Computed values

- ordered In0.4Ga0.6N in R3m, -2.4% (0001) biaxial strain: PBEsol (remark: doubtful: the gap is so narrow that the bands may be crossed or inverted) calculated Eg^dir 0.073 eV; vs lab value: In0.4Ga0.6N (alloy, P63mc): band gap 2.05 eV (film, optical transmission)
- SnSSe in P2/m: HSE06 calculated Eg^dir 1.731 eV
- SrCaGe in Pnma, on the lattice of SrCaSn: r2SCAN+D3(BJ) calculated Eg^dir 0.759 eV
- TiNF in F-43m, on the lattice of HfNF: HSE06 calculated Eg^dir 3.340 eV
- Al3PAsSb in Cm: PBEsol calculated Eg^dir 0.766 eV
- ordered In0.75Ga0.25P in P3m1: LAK calculated Eg^dir 1.159 eV; vs lab value: In0.75Ga0.25P (P63mc): band gap 1.6 eV (nanostructure, 10 K, photoluminescence assigned to band-to-band emission)
- ordered PbZr0.5Ti0.5O3 in P4mm, under uniaxial strain of +1.6% in the [100] direction: r2SCAN calculated Eg^dir 3.140 eV
- SnHgSe2, two-dimensional crystal: SCAN calculated Eg^dir 1.785 eV